First-principles data

1. hexagonal close-packed Zn: DFT-PBEsol (remark: doubtful) mean Fermi velocity 13.55 10⁵ m/s
2. ordered AlP0.5Sb0.5 in P-4m2: DFT-PBEsol bulk modulus 67 GPa
3. Hg2S in Pn-3m: WC (remark: doubtful) density of states within about 0.2 eV of the Fermi level 0.772 states/eV per atom
4. rock salt CdO, at 4 GPa: DFT-r2SCAN volume 12.7 Å³ per atom [expt.: CdO (Fm-3m) at ambient pressure: volume 12.95 Å³/atom (diffraction)]
5. CsCl-type CdAg, at 6 GPa: WC (remark: without LO-TO splitting) highest zone-center phonon frequency 157 cm⁻¹
6. B2 ScMg: DFT-PBE formation energy -0.04 eV per atom
7. B1 SrTe: DFT-PBEsol volume 36.2 Å³ per atom
8. ZrPd2 in I4/mmm: PET-OMAD-S (machine-learned potential) formation energy -0.77 eV per atom
9. alpha-MgH2 in P42/mnm: GLLB-SC calculated band gap 7.18 eV
10. MoVTaP3 in P3m1: DFT-PBEsol formation energy -0.89 eV per atom
11. antifluorite K2Te, at 4.5 GPa: DFT-PBEsol lattice constant a 7.560 Å, density 3.164 g/cm³, mean distance to the nearest neighbour 3.273 Å, shortest distance from Te to its first shell of neighbours 3.273 Å, longest distance from Te to its first shell of neighbours 3.273 Å, change in volume -18.07 % [expt.: K2Te (antifluorite, Fm-3m) at ambient pressure: a = 8.168 Å; K2Te (fluorite, Fm-3m) at ambient pressure: density 2.52 g/cm³ (pycnometric)]
12. V2W in Fd-3m: DFT-PBE volume 14.2 Å³ per atom
13. alpha-KHF2 in I4/mcm: DFT (LDA) volume 12.2 Å³ per atom [expt.: volume 13.68 Å³/atom (diffraction)]
14. Ti2C in R-3m: DFT-PBE volume 13.2 Å³ per atom
15. Cu2RhPt in I4/mmm: SevenNet-l3i5 (machine-learned potential) (remark: doubtful: it relaxed to a cell whose proportions differ from the given one's by over 8%) volume 13.5 Å³ per atom
16. O3-RhNaO2, +1% biaxial strain in the (0001) plane: DFT-PBE volume 11.3 Å³ per atom [expt.: unstrained RhNaO2 (R-3m): volume 10.75 Å³/atom (diffraction)]
17. ordered Mg0.5Zn0.5O in P4/mmm, +2.4% biaxial strain in the (001) plane: MS2 volume 9.8 Å³ per atom
18. LaYRu6B4 in P6/mmm: DFT (LDA) density of states within about 0.4 eV of the Fermi level 0.712 states/eV per atom, energy of mixing from YRu3B2 and LaRu3B2 in the P6/mmm structure 10.98 meV/atom
19. kotulskite (PdTe) in P63/mmc: DFT (LDA) (remark: without LO-TO splitting) highest zone-center phonon frequency 191 cm⁻¹
20. zinc blende InP in F-43m, -0.5% uniaxial strain along [111]: PBE+D3(BJ) energy relative to the unstrained cell 0.226 meV/atom, uniaxial stress, positive in tension -0.530 GPa
21. face-centered cubic Hf: DFT-r2SCAN bulk modulus 103 GPa [expt.: Hf (phase not stated): bulk modulus 109 GPa (298 K, isothermal)]
22. MgCdGe2O6 in R3: SCAN hole mass (harmonic mean over directions) 2.116 m_e
23. MoVTaC2 in R3m: PET-OMat-S (machine-learned potential) (remark: without LO-TO splitting) highest zone-center phonon frequency 664 cm⁻¹
24. RuVN2 in P-6m2, on the lattice of TaVN2: DFT-PBE density of states within about 0.2 eV of the Fermi level 0.796 states/eV per atom, mean Fermi velocity 2.934 10⁵ m/s
25. HgNa2O2 in I4/mmm: PBE+D3 volume 15.7 Å³ per atom [expt.: volume 15.58 Å³/atom (diffraction)]
26. B2 MgAu: DFT-PBE volume 18.0 Å³ per atom [expt.: volume 17.48 Å³/atom (diffraction)]
27. Mg2Si in Fm-3m, +3% uniaxial strain along [111]: mBJ calculated band gap 0.46 eV [expt.: unstrained Mg2Si (cubic, Fm-3m): band gap 0.77 eV]
28. TaNb2CN2 in P3m1: DFT-PBEsol elastic constant C33 825.7 GPa, elastic constant C44 183.6 GPa, Drude plasma energy (mean over directions) 3.857 eV, Drude plasma energy (in the basal plane) 4.479 eV, Drude plasma energy (along c) 2.125 eV, resistivity times mean free path, ρλ (mean over directions) 14.16 10⁻¹⁶ Ω m²
29. rhombohedral Sb in R-3m, +1% uniaxial strain along [1-100], other dimensions held: DFT-PBEsol mean distance to the nearest neighbour 2.929 Å, shortest distance from Sb to its first shell of neighbours 2.929 Å, longest distance from Sb to its first shell of neighbours 3.328 Å
30. MgAl2GeN4 in I-4, on the lattice of MgGa2GeN4: HSE06@PBE calculated band gap 4.00 eV
31. LiSbTe2 in R-3m: rSCAN mean electron effective mass 0.17 electron masses
32. Al2AgTi in I-4m2: PET-OMat-S (machine-learned potential) bulk modulus 101 GPa